Calculated properties

crystal; space group; case; method; volume [Å³/atom]; expt.
Li2LaInO4; I-42m; -; r2SCAN+D3(BJ)-ATM; 12.4; -
Zn₃SnTe₄ (zinc tin telluride); I4̄2m; -; PBEsol0; 31.5; -
Mn2CoGe; F-43m; -1% biaxial strain in the (001) plane; PBEsol; 11.2; -
MgLi₂GeS₄; I4̄; -; HSE06; 20.9; -
hexagonal close-packed Ti; -; -; GFN1-xTB (tight binding); 18.3; volume = 17.66 Å³/atom (diffraction)
Zr-Ta-Rh compound Zr₂TaRh; Cmmm; -; r2SCAN+D3(BJ); 18.6; -
FrCsAt2; P4/mmm; -0.8% biaxial strain in the (001) plane; PET-MAD-S 1.6 (machine-learned potential); 57.9; -
Sc₃CoAl₃Ge₂ (scandium cobalt aluminum germanide); P6̄2m; +1% biaxial strain in the (10-10) plane; LDA; 16.1; -
GeSb2Se2Te2; R-3m; +1% biaxial strain in the (10-10) plane; PET-OMat-S (machine-learned potential); 27.7; -
Na2HgSiS3Se; Cm; -; HSE06; 23.7; -
CuAl₅O₈ (copper aluminum oxide); F4̄3m; -; HSE06; 9.2; -
Ga₄InAs₃NSb; Cm; -; PET-OMAD-S (machine-learned potential); 22.0; -